DFT results

crystal  symmetry  theory  result  expt.
Ti₃O₅  Cmcm, #63  r²SCAN  bulk modulus B 195 GPa  -
Zn₄AsSe₂I  I-42m, #121  r²SCANh  computed energy band gap 2.07 eV  -
Mg₃W₂H₁₈  P-3, #147  r²SCANh  atomic volume 8.1 Å³ per atom  -
Hf₃Te  C2/m, #12  r²SCAN  density ρ 10.16 g/cm3; energy above the convex hull of competing phases 177 meV/atom; cohesive energy 5.60 eV atom⁻¹; N(EF) 0.87 per eV per atom  -
BiCuTiO₄  Pc, #7  r²SCAN+rVV10  ΔEf -2.04 eV atom⁻¹  -
Na3CrF5  Cm  r²SCANh  largest site-resolved magnetic moment 3.12 Bohr magnetons; net magnetization 0.00 T; magnetic energy difference ΔE = E_other − EFM (lowest-energy other order) -16 meV per magnetic atom  -
Mg₂Pd₃Ti₂O₁₂  C2/m, #12  r²SCAN+U  density ρ 4.82 g/cm3; energy above the convex hull of competing phases 77 meV/atom  -
Mg₅Sn₃Ge₂P₁₀  I-4, #82  r²SCAN  density ρ 3.25 g/cm3; energy above the convex hull of competing phases 7 meV/atom; cohesive energy 3.40 eV atom⁻¹  -
TeO₃  Im-3, #204  DD-r²SCANH with spin-orbit coupling  energy by which the lowest direct gap exceeds the band gap with the DD-r2SCANH functional 0.05 eV  -
Fe2TiO5  Pm  r²SCAN+U  computed minimum direct band gap 2.32 eV  Fe2TiO5 (alloy, Cmcm): smallest direct gap = 2.16 eV (diffuse reflectance)
ilmenite MnIrO₃  -  r²SCAN+U  magnetic moment 0.80 μB per atom  -
Mn₂PtO₆  P4₂/mnm, #136  r²SCAN  atomic volume 9.7 Å³ per atom  -